Simulation summary

DFT (PBE) gives Hf2TiC3 [P-3m1] (+1.5% biaxial strain in the (0001) plane, other dimensions held) a DOS near E_F (about ±0.2 eV) of 0.150 states/eV per atom, an energy relative to the unstrained structure of 9.124 meV per atom and a mean in-plane stress (negative in compression) of 8.337 GPa.
DFT-LDA gives zinc-blende CdS [F-43m] (+3% biaxial strain in the (111) plane, other dimensions held) an orientationally averaged effective hole mass (harmonic average) of 0.229 mₑ. When unstrained CdS (wurtzite, zincblende) is measured, the hole mass is 0.8 m_e (300 K).
HSE06@PBE predicts that a 2D form of tungsten disulphide (WS₂) has a calculated band gap of 2.5 eV.
DFT (PBEsol) predicts that a sheet of NbWS2Se2 (+1.5% biaxial strain in its plane) has a DOS near E_F (about ±0.2 eV) of 0.549 states/eV per atom, an energy relative to the unstrained structure of 5.827 meV per atom and an average in-plane stress (tensile positive) of 2.093 N/m.
DFT (PBEsol) predicts that high tridymite (silicon dioxide) has a volume per atom of 17 A^3/atom. When it is measured, the volume is 15.23 Å³/atom (diffraction).
DFT (PBE) gives Ru4PtCu4Al3 [Cm] (+2% biaxial strain in the (001) plane, other dimensions held) an average nearest-neighbor distance ⟨d_NN⟩ of 2.455 angstrom, a smallest first-neighbour distance of platinum of 2.406 angstrom and a maximum distance from Pt to its first-shell neighbors of 2.638 angstrom.
DFT (PBE) gives NbWO₄ [Cmmm, no. 65] (+6.75% shear deformation between [001] and [100]) a calculated band gap of 0.0 eV.
DFT (PBEsol) predicts that Mn₂FePt₃ [Pmmm, no. 47] (using the Mn₂FeNi₃ cell parameters) has an average nearest-neighbor distance ⟨d_NN⟩ of 2.432 angstrom and a mean Pt-site bond distance (CN = 12) of 2.463 angstrom.
PBE+D3 gives AsI3 [R-3] a heat of formation of -0.5 eV atom⁻¹. In the lab, it shows a formation enthalpy of -57 kJ/mol (298 K).
WC predicts that a sheet of TaS2 (+1.5% biaxial strain in its plane) (remark: without LO-TO splitting) has a highest optical phonon frequency at Γ of 389 1/cm.
DFT (PBEsol) gives W₃VO₈ [C2/m, no. 12] a mean W-site bond distance (CN = 6) of 1.998 angstrom.
rSCAN predicts that NiPt [Pm-3m, no. 221] (remark: doubtful: the cell is unstable against strain in DFT) has an elastic constant C11 of 212.2 GPa, an elastic constant C12 of 256.9 GPa and an elastic constant C44 of 143.1 GPa.
DFT (PBEsol) gives L12 Pd3Fe [Pm-3m] a DOS near E_F (about ±0.2 eV) of 0.923 states/eV per atom, an average band velocity magnitude at E_F of 2.734 10⁵ m/s, a near-E_F spin polarization of -50.61 %, a Hill-averaged shear modulus G_H of 78.50 GPa, a Young's modulus (Voigt–Reuss–Hill average) of 208.3 GPa and an elastic constant C11 of 263.4 GPa. Measurements on it find a C11 of 206 GPa (L12 ordered (Cu3Au type), 80 K).
DFT (PBEsol) gives Mn₃Fe₄Co [C2/m, no. 12] a heat of formation of 0.1 eV atom⁻¹.
PBE0@PBE gives a 2D form of germanium(II) sulfide (GeS) (using the GeSe cell parameters) a calculated E_g (direct) of 3.017 eV.
DFT (PBE) gives FeCoAgPb [F-43m] a lattice parameter a of 6.444 angstrom, a ρ of 10.67 g/cm³, an average nearest-neighbor distance ⟨d_NN⟩ of 2.790 angstrom, a smallest first-neighbour distance of silver of 2.790 angstrom and a maximum distance from Ag to its first-shell neighbors of 2.790 angstrom.
DFT (PBEsol) gives CaAgAs [P6₃/mmc, no. 194] a heat of formation of -0.8 eV atom⁻¹.
HSE06@PBE predicts that Ga₃Al₃P₅As [P3m1, no. 156] (+0.5% (0001) biaxial strain) has a calculated band gap of 2.0 eV.
r2SCAN meta-GGA predicts that Sr₂ScMn₃O₇ [Pmmm, no. 47] has a net magnetic moment μ of 1.0 μB/atom.
DFT (PBE) gives NbIr₃ [Pm-3m, no. 221] a DOS near E_F (about ±0.2 eV) of 0.399 states/eV per atom, an average band velocity magnitude at E_F of 5.935 10⁵ m/s, a Hill-averaged shear modulus G_H of 205.7 GPa, a Young's modulus (Voigt–Reuss–Hill average) of 507.4 GPa, an elastic constant C11 of 525.9 GPa and an elastic constant C12 of 212.5 GPa.
MACE-MPA-0 (machine-learned potential) predicts that RuCo₂NiSi₄ [R-3m, no. 166] has a volume per atom of 11 A^3/atom.
RPBE+SOC gives a 2D form of GeGaSbTe₄ (ε_biax = +1.2% in plane) (remark: doubtful) an electron affinity (EA) of 4.8 eV.
DFT (PBEsol) predicts that TiSi2C2Sn [P3m1] (at 8 GPa) (remark: doubtful) has a near-E_F spin polarization of 25.51 %.
DFT (PBE) gives Hf3ZrO8 [P-4m2] a lattice parameter a of 3.597 angstrom, a c of 10.48 angstrom, a ρ of 9.239 g/cm³, an average nearest-neighbor distance ⟨d_NN⟩ of 2.068 angstrom and a smallest first-neighbour distance of hafnium of 2.065 angstrom.